First-principles data

Crystal  Space group  Case  experiment  Method  Remark  Result
CaC2-type barium peroxide  -  -  -  HSE06  -  calculated bandgap 3.82 eV
Ni4Pd4Cu  I4/mmm  u: 7.0, double counting: fixed, bands: r2scan, kelvin: 600  -  r2SCAN+DMFT at 600 K with U = 7 eV and a fixed double counting  -  magnetic-ion contribution to the states at the poorer edge of the DMFT gap (0 if there is no gap or a wide band sets it) 0.00 %
Sc4ZrO2N4  C2/m  -  -  r2SCAN  -  average volume per atom 12.3 Å^3/atom
La3MoAs5  P4212  -  -  r2SCAN+rVV10  -  average volume per atom 26.0 Å^3/atom
Sr2FeAuS4  Pmm2  -  -  r2SCAN  -  ρ 4.48 g/cm^3; energy above the lowest-energy combination of other phases 49 meV per atom; cohesive energy 4.32 eV per atom
cobalt(II) telluride  P63/mmc  -  density 8.77 g/cm³ (B8)  r2SCAN  -  ρ 8.30 g/cm^3; cohesive energy 3.54 eV per atom; electronic DOS g(E_F) 0.308 per eV per atom
BeCN2  Pca21  -  -  r2SCAN  -  ρ 2.65 g/cm^3; energy above the lowest-energy combination of other phases 38 meV per atom; cohesive energy 5.81 eV per atom
BaFe2TiO6  Cm  -  -  r2SCAN+U  -  heat of formation -2.53 eV per atom
YZrIrO6  Pca21  -  -  HSE06  -  calculated bandgap 1.61 eV
Zn2HfO4  Pbcn  -  -  r2SCAN  -  ρ 7.38 g/cm^3; energy above the lowest-energy combination of other phases 120 meV per atom; cohesive energy 5.40 eV per atom
CaW4O12  Im-3m  -  -  r2SCAN  -  ρ 7.16 g/cm^3; cohesive energy 6.48 eV per atom; electronic DOS g(E_F) 0.16 per eV per atom
Na4Li7Cu3SnTe9  C2221  (100) surface  -  r2SCAN  may be polar  γ_surf 0.36 J m⁻²
GaSiO2  P-6m2  -  -  r2SCAN  -  calculated bandgap 0.00 eV
Ca4VO5  R-3m  -  -  r2SCAN  -  energy gain ΔE of the spin-spiral (SS) state vs. the lowest collinear state 0.0 meV per magnetic atom; angular deviation δθ from collinearity for the nearest twisted spin pair in the magnetic spiral 0.00 degrees; magnitude of the spin-spiral wave vector q 0 ° per nm
BaLaSbO5  Pna21  -  -  r2SCAN  -  ρ 6.54 g/cm^3; energy above the lowest-energy combination of other phases 54 meV per atom; cohesive energy 5.55 eV per atom
BaZn4O5  Pmn21  -  -  r2SCAN  -  heat of formation -1.86 eV per atom
beryllium nitride  R-3c  -  Be3N2 (Ia-3): volume 6.75 Å³/atom (diffraction)  r2SCAN  -  average volume per atom 6.6 Å^3/atom
ScTiTa2B8 (0 0 1)  Pmmm  -  -  r2SCAN  -  γ_surf 3.49 J m⁻²
Cu2Ga5O2N  Cc  -  -  r2SCAN  -  heat of formation -0.79 eV per atom
Hg2Zn3Te5  P-6m2  -  -  r2SCAN+rVV10  -  ρ 6.61 g/cm^3; energy above the lowest-energy combination of other phases 209 meV per atom; cohesive energy 2.08 eV per atom; electronic DOS g(E_F) 0.48 per eV per atom
Cr2Ge  P4/nmm  -  -  r2SCAN  -  heat of formation -0.02 eV per atom
FeNbTe2  P3m1  -  -  r2SCAN+rVV10  -  ρ 6.84 g/cm^3; energy above the lowest-energy combination of other phases 109 meV per atom; cohesive energy 4.48 eV per atom; electronic DOS g(E_F) 0.18 per eV per atom
β-beryllium oxide  -  -  -  r2SCAN  -  magnetization M 0.00 Bohr magnetons per atom
potassium tetraselenoantimonate  R3c  -  volume 31.74 Å³/atom (diffraction)  r2SCAN+rVV10  -  average volume per atom 31.4 Å^3/atom
KMn4As3  P4/mmm  -  -  r2SCAN  -  shear modulus G 19 GPa; E 49 GPa
SrO2  R-3  -  SrO2 (I4/mmm): formation enthalpy -153.6 kcal/mol, or -2.22 eV/atom (298 K)  r2SCAN  -  heat of formation -1.90 eV per atom
UNb3  P21/m  spin-unpolarized  -  r2SCAN  -  ρ 11.63 g/cm^3; cohesive energy 6.18 eV per atom; electronic DOS g(E_F) 1.383 per eV per atom
CuTiS2  P63/mmc  -  -  r2SCAN+rVV10  the magnetic order is undecided  magnetization M 0.25 Bohr magnetons per atom
Mn2GeWO6  R3  -  -  r2SCAN+U  -  K_0 210 GPa
CuSnOF7  P1  -  -  r2SCAN+rVV10  -  ρ 4.47 g/cm^3; energy above the lowest-energy combination of other phases 24 meV per atom; cohesive energy 3.66 eV per atom; electronic DOS g(E_F) 0.29 per eV per atom
GaSn2Sb  P3m1  -  -  r2SCAN+rVV10  -  average volume per atom 31.7 Å^3/atom
RbBa3Ni2Ir2O12  P-6m2  -  -  r2SCAN  -  heat of formation -1.72 eV per atom